DFT results

compound, symmetry, case, theory, remark, result, measured
chalcopyrite AgInS2, I-42d, "Ti substituting for Ag, 1 in 8", PBEsol, "doubtful: the moment doesn't fit the electron count, so bands are partly filled on this k-mesh", net spin magnetisation per cell 1.815 μ_B; largest atomic spin magnetic moment 1.099 μ_B, -
tetragonal MgC2(100), P4_2/mnm, 3.9 Å film, r²SCAN, -, ionization potential (IP) 6.92 eV, -
orthorhombic TmMnO3(001), -, 5.2 Å film, PBEsol, -, average nearest-neighbor distance ⟨d_NN⟩ 1.943 Å; height difference between the highest and lowest nuclei in the film 4.274 Å; shortest interatomic distance d_min 1.808 Å, -
Ta4CuTe4Se4, F-43m, "neutral Se vacancy, 52-atom cell, from the pure elements", r²SCAN, -, E_form 3.63 eV, -
tetradymite-type Sb2SeTe2, -, -, GW (G0W0 from r²SCAN), -, calculated widest DOS gap near the Fermi level E_F 0.260 eV; calculated gap between the highest occupied and lowest unoccupied levels 0.260 eV, "band gap = 0.34 eV (296 K, optical transmission)"
tetragonal Y2Ni4Ge3Si, P-4m2, "neutral Ge_{Ni} center (site 1 of 3), 30-atom cell, from the pure elements", r²SCAN-L, doubtful: it includes the strain energy of another functional's geometry, E_form 1.08 eV, -
SnSiTe3, P-1, "As substituting for Te (site 2 of 3), 1 in 18", r²SCAN, doubtful, substitution energy 1.00 eV, -
V2Se3, -, "neutral v_{Se} center (site 1 of 3) in a sheet, 30-atom cell", HSE06, -, calculated widest DOS gap near the Fermi level E_F 0.278 eV; calculated gap between the highest occupied and lowest unoccupied levels 0.278 eV, -
hexagonal AgCu6In, P-6m2, "neutral C_{i} center, 24-atom cell", MS-PBEl, -, electronic density of states near the Fermi level (within about 0.4 eV) 0.275 states/eV per atom, -
Zn2SiO4-V, -, "Pb_{Zn} center (site 3 of 3), 1 in 8", r²SCAN-L, doubtful: it includes the strain energy of another functional's geometry, substitution energy 2.37 eV, -
RhNiCu2, I-4m2, -, r²SCAN, -, second-order elastic constant C12 167.9 GPa; second-order elastic constant C13 173.0 GPa; second-order elastic constant C33 253.1 GPa; second-order elastic constant C44 106.5 GPa; largest atomic spin magnetic moment 0.806 μ_B; Poisson's ratio from the Hill-averaged bulk and shear moduli 0.342, -
monoclinic Ti3Fe5RuSi2Ge, Cm, -, DD-RSH-CAM, -, calculated energy band gap 1.68 eV, -
W5Mo4, -, "(100) film, about 9 Å thick, with Co for the outermost W", PBEsol, -, work function 4.34 eV, -
La2AgZn3Ga4, P-4m2, "neutral Zn vacancy (4-fold site), 30-atom cell", HSE06, -, electronic density of states near the Fermi level (within about 0.4 eV) 0.367 states/eV per atom, -
tetragonal Ti2NiAl(100), I4/mmm, 4.1 Å film, HSEsol, -, calculated energy band gap 0.00 eV, -
monoclinic CaHfGeO5, C2/c, "F_{O} center (site 1 of 3), 1 in 20", HSE06, -, substitution energy 1.39 eV, -